Calculated properties

1. ordered Ba₂AsI₀.₅Br₀.₅ in P2/m: r2SCAN+rVV10 quadrupole coupling size (Br) 6.31 MHz, highest NQR line (Br) 3.33 MHz
2. CaMnHf₂N₄ in Cmcm: DFT (r2SCAN) quadrupole coupling size (Mn) 10.8 MHz, highest NQR line (Mn) 3.21 MHz, field gradient Vzz (Hf) 8.25 ×10²¹ V/m², field gradient's asymmetry (Hf) 0.23, quadrupole coupling size (Hf) 672 MHz, highest NQR line (Hf) 143 MHz
3. Nb₂NiTe₆ in C2/m: r2SCAN+rVV10 quadrupole coupling size (Nb) 21.9 MHz, highest NQR line (Nb) 3.55 MHz
4. EuAu₂Cl₈ in I422: r2SCAN+rVV10 quadrupole coupling size (Cl) 50.8 MHz, highest NQR line (Cl) 25.6 MHz
5. C₁₄H₁₆N₂O₆Zn in P1̄: r2SCAN+rVV10 quadrupole coupling size (Zn) 13.0 MHz, highest NQR line (Zn) 3.76 MHz
6. BaAuVTe₃ in P2₁/m: r2SCAN+rVV10 quadrupole coupling size (V) 4.79 MHz, highest NQR line (V) 1.01 MHz
7. Mg₃Ru₃Ge₂Si in P6̄2m: DFT (r2SCAN) quadrupole coupling size (Ru) 57.7 MHz, highest NQR line (Ru) 17.3 MHz, field gradient Vzz (Ge) 17.7 ×10²¹ V/m², field gradient's asymmetry (Ge) 0.00, quadrupole coupling size (Ge) 84.1 MHz, highest NQR line (Ge) 14.0 MHz
8. BiVO₄ in C2/c: DFT (r2SCAN) quadrupole coupling size (V) 2.83 MHz, highest NQR line (V) 0.578 MHz; vs observed: quadrupole coupling = 4.97 MHz (for V, for ⁵¹V, by solid-state nuclear magnetic resonance, on a polycrystal)
9. Y₃Pt₂AgIn₃ in P6̄2m: DFT (r2SCAN) quadrupole coupling size (In) 193 MHz, highest NQR line (In) 31.7 MHz
10. SrMgPH in R-3m: DFT (r2SCAN) quadrupole coupling size (Mg) 1.82 MHz, highest NQR line (Mg) 0.547 MHz, field gradient Vzz (P) 0.36 ×10²¹ V/m², field gradient's asymmetry (P) 0.00, field gradient Vzz (H) 0.017 ×10²¹ V/m², field gradient's asymmetry (H) 0.00
11. Ca₂IrZn₆ in P3̄m1: DFT (r2SCAN) quadrupole coupling size (Zn) 15.2 MHz, highest NQR line (Zn) 4.53 MHz
12. La2Cu3ZnGa4 in P-4m2: DFT (r2SCAN) quadrupole coupling size (Zn) 7.22 MHz, highest NQR line (Zn) 2.17 MHz
13. La₂ScTiO₆ in P2₁/c: r2SCAN+U quadrupole coupling size (Sc) 4.53 MHz, highest NQR line (Sc) 0.895 MHz, field gradient Vzz (Ti) -7.02 ×10²¹ V/m², field gradient's asymmetry (Ti) 0.78, quadrupole coupling size (Ti) 41.9 MHz, highest NQR line (Ti) 8.39 MHz
14. C14H8Mn2N2O10 in P21/c: r2SCAN+rVV10 quadrupole coupling size (Mn) 21.1 MHz, highest NQR line (Mn) 5.62 MHz
15. Ti3Mn2In in P4/mmm: DFT (r2SCAN) quadrupole coupling size (In) 47.9 MHz, highest NQR line (In) 7.98 MHz
16. VMnB2 in Pnma: DFT (r2SCAN) quadrupole coupling size (Mn) 36.0 MHz, highest NQR line (Mn) 10.5 MHz